DFT results

Calculations on rock-salt ZnTe (Fm-3m) with PBE yield a stiffness matrix element C44 of 17.30 GPa, a Hill-averaged Poisson ratio of 0.333, a longitudinal sound speed in the polycrystalline material of 3.505 km s⁻¹, a polycrystalline shear wave velocity of 1.754 km s⁻¹ and a Θ_D (elastic) of 203.6 K. In the lab, ZnTe (F-43m) shows a Poisson's ratio of 0.3 (isotropic average of measured elastic constants), a longitudinal speed of sound of 3.8 km/s (298 K) and a Debye temperature of 225.3 K (from elastic constants, ultrasonic elastic constants at low temperature).
With PBEsol, we obtain for Sr3Zr2TiO9 (Cmmm) (+0.75% shear strain between [010] and [100]) a longest center-to-vertex distance in the Ti coordination polyhedron of 2.023 Å.
Calculations on NbVS4 (P-6m2, no. 187) with LDA (remark: doubtful) yield a net magnetic moment μ of 0.09 μB per atom.
With PBE+D3(BJ), we obtain for ordered W0.5Mo0.5Se2 (Pmmn, no. 59) (under uniaxial strain of -3% in the [001] direction) a longest center-to-vertex distance in the W coordination polyhedron of 2.533 Å and an average transverse strain of 0.549 %.
With PBEsol, we obtain for Ni6PtFe (P4/mmm, no. 123) ((110) biaxial strain, ε = -0.5%) a near-Fermi-level density of states (DOS, window half-width ≈ 0.2 eV) of 1.245 states/eV per atom, an electron spin polarization in an energy window around E_F of -60.68 %, a highest spin magnetic moment among all atomic sites of 2.799 Bohr magnetons, an energy relative to the unstrained structure of 0.843 meV per atom and a mean in-plane stress σ_∥ (positive = tensile) of -2.239 GPa.
With PBEsol, we obtain for Sr2AlTaO6 (P4/mmm) (+0.5% uniaxial strain along [100]) an energy relative to the unstrained structure of 0.258 meV per atom and a longitudinal stress in uniaxial tension (+) or compression (−) of 1.653 GPa.
Calculations on a sheet of Ge2SeTe with GLLB-SC yield a harmonic average of the effective mass of holes over crystal directions of 0.172 m₀.
Calculations on α-Cr with PET-OMat-S (machine-learned potential) yield a G_H of 117.9 GPa, a polycrystalline Young's modulus (Hill) of 296.6 GPa, a stiffness matrix element C11 of 418.7 GPa, a stiffness matrix element C12 of 96.43 GPa, a stiffness matrix element C44 of 95.51 GPa and a Hill-averaged Poisson ratio of 0.258. In experiments on it, the shear modulus is 115 GPa (bcc, polycrystal), the Young's modulus is 279 GPa (bcc), the C11 is 339.8 GPa (bcc, 298 K), the C12 is 70.2 GPa (bcc, 300 K), the C44 is 100.8 GPa (single crystal, 300 K) and the Poisson's ratio is 0.21 (isotropic).